ZrTiSnS6 (space group P3m1), Sc substituting for Ti, 1 in 4 | r2SCAN+D3(BJ) | lattice parameter a: 3.615 Å | c lattice constant: 17.26 Å | average nearest-neighbor distance at the 6-coordinate dopant site: 2.559 Å | relative change in volume per atom: 0.165 %
Pt3NiS8 (space group R-3m) | HSE06+D3 | lattice parameter a: 6.923 Å | c lattice constant: 16.63 Å | crystal density: 6.497 g/cm3 | average nearest-neighbor distance: 2.303 Å | mean interatomic distance between platinum and its 6 nearest neighbouring atoms: 2.362 Å
orthorhombic Cu$_2$GeSe$_3$ (space group Imm2), Ga substitutional on Ge, sublattice concentration 1/5 | r²SCAN | lattice parameter a: 3.924 Å | b lattice parameter: 11.75 Å | c lattice constant: 5.591 Å | average nearest-neighbor distance at the 4-coordinate dopant site: 2.441 Å | relative change in volume per atom: -0.392 %
Ag$_2$SiTe$_3$ (space group P2$_1$/c) | GGA-PBEsol | lattice parameter a: 7.086 Å | b lattice parameter: 7.261 Å | c lattice constant: 14.64 Å
WRh8, (110) film, about 11 Å thick ({100} on the underlying cubic axes) | GGA-PBEsol | lattice parameter a: 3.796 Å | b lattice parameter: 11.40 Å | average nearest-neighbor distance: 2.627 Å | thickness between the outermost atoms: 9.356 Å
SnGe$_3$Si$_3$ (space group R3m), Sb substitutional on Sn (next to 1 Ge and 3 Si), 25% Sb-doped | GGA-PBEsol | lattice parameter a: 3.970 Å | c lattice constant: 72.25 Å | average nearest-neighbor distance at the 4-coordinate dopant site: 2.886 Å | relative change in volume per atom: 1.935 %
InGa4P5 (space group I-4), Hg substituting for Ga, 1 in 12 | r²SCAN | lattice parameter a: 8.812 Å | c lattice constant: 5.547 Å | average nearest-neighbor distance at the 4-coordinate dopant site: 2.514 Å | relative change in volume per atom: 1.348 %
In$_2$AsSb (space group P4/nmm), Si substitutional on As, sublattice concentration 1/8 | r²SCAN | lattice parameter a: 5.764 Å | c lattice constant: 6.429 Å | average nearest-neighbor distance at the 5-coordinate dopant site: 2.799 Å | relative change in volume per atom: -0.246 %
CsCl-type CaHg (space group Pm-3m) | r²SCAN | lattice parameter a: 3.760 Å; vs observed: a = 3.75 Å (cubic)
PtCu6 (space group R-3) | r²SCAN | lattice parameter a: 6.803 Å | c lattice constant: 6.335 Å | crystal density: 11.31 g/cm3 | average nearest-neighbor distance: 2.541 Å | mean interatomic distance between platinum and its 12 nearest neighbouring atoms: 2.592 Å
orthorhombic SrSnO$_3$ (space group Pnma), In substitutional on Sn, sublattice concentration 1/8 | r²SCAN | lattice parameter a: 5.751 Å | b lattice parameter: 8.116 Å | c lattice constant: 5.744 Å | average nearest-neighbor distance at the 6-coordinate dopant site: 2.135 Å | relative change in volume per atom: 1.124 %
Pb$_3$CdSSe$_3$, 2D form | HSE | lattice parameter a: 4.203 Å | b lattice parameter: 8.437 Å | thickness between the outermost atoms: 3.238 Å
Ta2Al (space group I41/amd) | r²SCAN | lattice parameter a: 3.971 Å | c lattice constant: 26.04 Å
In$_7$N$_2$P$_3$As$_2$ (space group P1), O substitutional on P (site 1 of 3), sublattice concentration 1/6 | r²SCAN | lattice parameter a: 4.000 Å | b lattice parameter: 6.879 Å | c lattice constant: 11.94 Å | average nearest-neighbor distance at the 4-coordinate dopant site: 2.261 Å | relative change in volume per atom: -2.702 %
CuCo2As2O8 (space group P-1), P substituting for As, 1 in 8 | r²SCAN | lattice parameter a: 5.016 Å | b lattice parameter: 5.304 Å | c lattice constant: 6.628 Å | average nearest-neighbor distance at the 4-coordinate dopant site: 1.549 Å | relative change in volume per atom: -0.954 %
D019 WIr3 (space group P63/mmc), Al substituting for W, 1 in 6 | r²SCAN | lattice parameter a: 5.507 Å | c lattice constant: 4.402 Å | average nearest-neighbor distance at the 12-coordinate dopant site: 2.747 Å | relative change in volume per atom: -0.495 %
tetragonal Cu$_3$AsS$_4$, Ga substitutional on Cu (site 1 of 2), sublattice concentration 1/12 | r²SCAN | lattice parameter a: 5.318 Å | c lattice constant: 10.54 Å | average nearest-neighbor distance at the 4-coordinate dopant site: 2.277 Å | relative change in volume per atom: 2.836 %
orthorhombic silver mercury tin telluride (Ag2HgSnTe4) (space group Fmm2) | GGA-PBEsol | lattice parameter a: 9.063 Å | b lattice parameter: 9.099 Å | c lattice constant: 12.71 Å | crystal density: 6.625 g/cm3 | average nearest-neighbor distance: 2.747 Å | mean interatomic distance between silver and its 4 nearest neighbouring atoms: 2.723 Å
Fe$_2$Co$_3$ (space group I4/mmm), Ir substitutional on Co (8-fold site), sublattice concentration 1/15 | GGA-PBEsol | lattice parameter a: 2.811 Å | c lattice constant: 14.04 Å | average nearest-neighbor distance at the 8-coordinate dopant site: 2.503 Å | relative change in volume per atom: 1.831 %
Sr5Mg4Zn (space group P4/mmm) | GGA-PBEsol | lattice parameter a: 4.061 Å | c lattice constant: 20.48 Å | crystal density: 2.955 g/cm3 | average nearest-neighbor distance: 3.508 Å | minimum distance between any two atoms: 3.398 Å
Pu$_5$Os$_3$ (space group C2/c), Hf substitutional on Pu (6-fold site), sublattice concentration 1/20 | GGA-PBEsol | lattice parameter a: 12.00 Å | b lattice parameter: 10.59 Å | c lattice constant: 5.751 Å | average nearest-neighbor distance at the 6-coordinate dopant site: 2.815 Å | relative change in volume per atom: 0.101 %
AlBiS$_2$ (space group C2/m) | r²SCAN | lattice parameter a: 6.096 Å | b lattice parameter: 3.523 Å | c lattice constant: 8.439 Å
Zr$_2$Co (space group I4/mcm) | r²SCAN | lattice parameter a: 6.295 Å | c lattice constant: 5.569 Å | crystal density: 7.266 g/cm3 | average nearest-neighbor distance: 2.707 Å | mean interatomic distance between cobalt and its 10 nearest neighbouring atoms: 2.723 Å; vs observed: a = 6.36, c = 5.509 Å (polycrystal, powder XRD)
AgCu$_4$AuSn$_2$ (space group Amm2) | r²SCAN | lattice parameter a: 4.397 Å | b lattice parameter: 5.836 Å | c lattice constant: 9.802 Å
Sc$_3$Fe$_2$Co$_7$ (space group R-3m) | GGA-PBEsol | lattice parameter a: 4.789 Å | c lattice constant: 23.21 Å
Zr$_3$Ir$_2$AuAl$_3$ (space group P-62m) | r²SCAN | lattice parameter a: 7.284 Å | c lattice constant: 3.470 Å | crystal density: 9.750 g/cm3 | average nearest-neighbor distance: 2.704 Å | minimum distance between any two atoms: 2.630 Å
Ruddlesden–Popper K$_2$SrTa$_2$O$_7$, S substitutional on O (site 1 of 3), sublattice concentration 1/14 | r²SCAN | lattice parameter a: 3.979 Å | c lattice constant: 22.90 Å | average nearest-neighbor distance at the 2-coordinate dopant site: 2.491 Å | relative change in volume per atom: 4.743 %
Mg$_2$MnCl$_6$, 2D form | HSE | lattice parameter a: 3.670 Å | b lattice parameter: 19.08 Å | thickness between the outermost atoms: 2.752 Å
Sc$_2$IrCrO$_8$ (space group Cmmm), Cl substitutional on O (next to 1 Cr and 2 Sc), 12.5% Cl-doped | r²SCAN (remark: doubtful) | lattice parameter a: 7.008 Å | b lattice parameter: 6.608 Å | c lattice constant: 6.227 Å | average nearest-neighbor distance at the 3-coordinate dopant site: 2.375 Å | relative change in volume per atom: 8.580 %
InGa$_7$Te$_4$S$_4$ (space group P3m1), Br substitutional on Te (site 2 of 4), sublattice concentration 1/12 | r2SCAN+D3(BJ) | lattice parameter a: 3.859 Å | c lattice constant: 32.72 Å | average nearest-neighbor distance at the 3-coordinate dopant site: 2.633 Å | relative change in volume per atom: -0.377 %
MgScAg2F7 (space group Imm2), Br substituting for F (site 1 of 6), 1 in 28 | HSE | lattice parameter a: 7.778 Å | b lattice parameter: 10.46 Å | c lattice constant: 7.888 Å | average nearest-neighbor distance at the 2-coordinate dopant site: 2.780 Å | relative change in volume per atom: 3.082 %
L12 TiAl$_3$ (space group Pm-3m), Cd substitutional on Ti, sublattice concentration 1/8 | r²SCAN | lattice parameter a: 3.981 Å | average nearest-neighbor distance at the 12-coordinate dopant site: 2.854 Å | relative change in volume per atom: 1.913 %